First-principles data

Within DFT-r2SCAN, NaCl-type YbTe is found to have a shear modulus of 31 GPa and a Young's modulus of 75 GPa.
Within DFT-r2SCAN, yttrium zirconium nitride (Y₃ZrN₄) (C2/m, monoclinic) is found to have a net moment of 0.0 μB per atom.
Within DFT-r2SCAN, an intermetallic Pd₃Pt₂(103) slab (I4/mmm, tetragonal) is found to have a surface energy of 1.8 J/m².
intermetallic Mg₇Au₂In (I4/mmm, tetragonal) was studied in r2SCAN+rVV10, where its density equals 5.24 g/cm³, its energy above competing phases equals 32 meV/atom, its cohesive energy equals 2.62 eV/atom and its states at Fermi level equals 0.33 per eV per atom.
Within r2SCAN+U, Fe₁₀OF₁₉ (Amm2, orthorhombic) is found to have a net moment of 0.0 μB per atom.
Within r2SCAN+rVV10, TaW3 (Immm) is found to have a ratio of the second-greatest to the greatest of the three principal plasma energies of 0.99, a share of sunlight that a flat surface absorbs of 37 %, a transmittance of daylight through a film 10 nm thick of 20 %, a plasmonic quality −ε1/ε2 at 1064 nm of 0.30, a reflectance at 1064 nm of 68 % and a contrast of the reflectance between polarisations at 1064 nm of 3 points.
calcium niobium nitride (CaNbN₂) (R-3m, rhombohedral) was studied in r2SCAN+DMFT at 600 K with no U on the anions, where its weight of the conductivity under 0.5 eV by DMFT, as a share of the bands' equals 94 %, its daylight transmittance of a 10 nm film by DMFT equals 56 %, its solar absorptance of a metal's flat surface by DMFT equals 56 %, its absorption coefficient at 633 nm by DMFT equals 14.0 per μm, its reflectance at 633 nm by DMFT equals 22 % and its paramagnet's gap in DMFT's optics equals 0.0 eV.
Within r2SCAN+rVV10, GeSb₃Te₆ (P2₁/m, monoclinic) is found to have a calculated band gap of 0.0 eV.
Within r2SCAN+U, normal spinel Mg₂TiO₄ is found to have a bulk modulus of 166 GPa. When Mg2TiO4 (Fd-3m) is measured, the bulk modulus is 152 GPa (cubic inverse spinel, ultrasonic measurements).
Within DFT-r2SCAN, the (100) surface of Y4MgCo (F-43m) is found to have a surface energy of 1.1 J/m².
intermetallic PaPb₃ (Pm-3m, cubic) (gap: HSE06, wavelength: 365, period: 100, width: 30, height: 150) was studied in PBEsol, with independent particles, where its film's refractive index n at 365 nm equals 2.23 and its film's extinction coefficient k at 365 nm equals 3.51.
Within perturbation theory (r2SCAN), cubic BaZrO3 (Pm-3m) is found to have an electronic permittivity, as AMSET was given it of 4.5.
Within DFT-r2SCAN, B2 ScCd (Pm-3m, cubic) is found to have an energy of formation of -0.3 eV per atom.
cesium magnesium hydride (CsMgH₃) (R-3m, rhombohedral) was studied in r2SCAN with independent particles and HSE06's gap, at 589 nm, where its birefringence at 589 nm, if that lies below the direct gap equals 0.003 and its refractive index at 589 nm, if that lies below the direct gap equals 1.86.
Ag2ZnSiO4 (Pc) was studied in DFT-HSE06, where its net moment equals 0.0 μB per atom.
Ga₂GeTe (I-42d, tetragonal) was studied in r2SCAN+rVV10, where its lattice thermal conductivity along a at 300 K by the Boltzmann equation in r2SCAN equals 11.05 W/(m K), its lattice thermal conductivity along b at 300 K by the Boltzmann equation in r2SCAN equals 11.05 W/(m K), its lattice thermal conductivity along c at 300 K by the Boltzmann equation in r2SCAN equals 9.56 W/(m K), its free path beyond which half of the heat is carried at 300 K by the Boltzmann equation in r2SCAN equals 90.9 nm, its mean lattice thermal conductivity with one isotope of each element at 300 K by the Boltzmann equation in r2SCAN equals 10.88 W/(m K) and its share of the heat-carrying phonons' scattering that is by four-phonon collisions at 300 K by the Boltzmann equation in r2SCAN equals 10.9 %.